DFT results

Compound	Space group	experiment	Functional	Remark	Result
PbPS3	P21/c, no. 14	band gap 2.57 eV	PBE	-	calculated direct gap Eg^dir 2.35 eV
LuRuGe	P-62m	LuRuGe (Pnma): volume 17.81 Å³/atom (diffraction)	r2SCAN	-	cell volume per atom 17.3 Å³ per atom
AgBiSeBr2	Cmc21, no. 36	-	HSE06+D3	-	cell volume per atom 26.2 Å³ per atom
Mn2RuSbO6	P1, no. 1	-	r²SCAN+U	the magnetic order is undecided	maximum local magnetic moment 4.15 μB; magnetization 0.00 T; energy of the lowest non-ferromagnetic order relative to the ferromagnetic state 0.0 meV per magnetic atom